hexagonal close-packed Zn by PET-OMat-S (machine-learned potential) → volume per atom 15.1 Å^3/atom [expt.: volume = 15.21 Å³/atom (diffraction)]
C [#227], +2% biaxial strain in the (110) plane by PBEsol+D3(BJ) → volume per atom 5.8 Å^3/atom [expt.: unstrained C (Fd-3m): volume = 5.67 Å³/atom (diffraction)]
PtAu [#187], +1.5% biaxial strain in the (0001) plane by PBEsol → volume per atom 16.2 Å^3/atom
Pb2SnGe [P-4m2], -3% uniaxial strain along [110] by r2SCAN → volume per atom 35.0 Å^3/atom
WMoO6 [Cmcm], -4.5% biaxial strain in the (001) plane by SevenNet-l3i5 (machine-learned potential) → volume per atom 13.5 Å^3/atom
TiMo5 [#123], +1% uniaxial strain along [100] by CHGNet 0.3.0 (machine-learned potential) → volume per atom 15.9 Å^3/atom
ZrTi3Si2Ge2 [Pmmm] by PBE → volume per atom 16.3 Å^3/atom
InGaO3 [#8] by LDA → volume per atom 11.8 Å^3/atom [expt.: InGaO3 (P63/mmc): volume = 11.42 Å³/atom (diffraction)]
orthorhombic TiNiSi [Pnma], +2% biaxial strain in the (001) plane by LDA → volume per atom 12.7 Å^3/atom [expt.: unstrained TiNiSi (Pnma): volume = 13.19 Å³/atom (diffraction)]
delta′-Ti2N [I41/amd], +1.5% biaxial strain in the (001) plane by PBEsol → volume per atom 12.6 Å^3/atom [expt.: unstrained Ti2N (I41/amd): volume = 12.58 Å³/atom (diffraction)]
YAlO3 [Pnma] by MACE-MPA-0+D3(BJ) (machine-learned potential) → volume per atom 10.3 Å^3/atom [expt.: YAlO3 (P63/mmc): volume = 12.34 Å³/atom (diffraction)]
Ru5Mo3 [#155] by LDA → volume per atom 14.1 Å^3/atom
ordered Cd0.25Zn0.75S0.5Se0.5 [#160], -1.2% biaxial strain in the (11-20) plane by MACE-MPA-0 (machine-learned potential) → volume per atom 23.1 Å^3/atom
Ti2InN [P63/mmc], -2.25% uniaxial strain along [11-20] by LDA → volume per atom 13.6 Å^3/atom
laitakarite (Bi4Se3) by rev-vdW-DF2 → volume per atom 30.7 Å^3/atom [expt.: volume = 30.08 Å³/atom (diffraction)]
Mg2PdAg [#123], +3.6% biaxial strain in the (110) plane by PET-OMat-S (machine-learned potential) → volume per atom 18.1 Å^3/atom
Zr2Al [#140], -0.8% biaxial strain in the (001) plane by PET-OMat-S (machine-learned potential) → volume per atom 20.9 Å^3/atom
Pt2Sn3 [#194] by PBEsol → volume per atom 21.4 Å^3/atom [expt.: volume = 21.08 Å³/atom (diffraction)]
Ga5AlNSb5 [#8] by SevenNet-0 (machine-learned potential) → volume per atom 27.2 Å^3/atom
1T-NbTe2 [P-3m1], -3% biaxial strain in the (0001) plane by PBE+D3(BJ) → volume per atom 24.3 Å^3/atom [expt.: unstrained NbTe2 (C2/m): volume = 26.20 Å³/atom (diffraction)]
GdZnTl [#194] by PBEsol → volume per atom 22.6 Å^3/atom
TaTi3Si4 [#47] by PBE → volume per atom 14.9 Å^3/atom
MgTe [F-43m] by PBE → volume per atom 34.4 Å^3/atom [expt.: MgTe (P63mc): volume = 33.00 Å³/atom (diffraction)]
ordered Ba0.75Sr0.25O [#221] by PET-OMat-S+D3(BJ) (machine-learned potential) → volume per atom 20.6 Å^3/atom